How well do first-principles methods describe η-Mo6Ni6C?

Debye temperature: calculated: r²SCAN 526 K | experiment: 504 K (calorimetric, T^3 term of low-temperature specific heat)
Lattice constant a: calculated: GGA-PBE 10.89 Å | experiment: 10.894 Å (powder, 295 K, X-ray diffraction); 10.893 Å (eta (filled Ti2Ni type))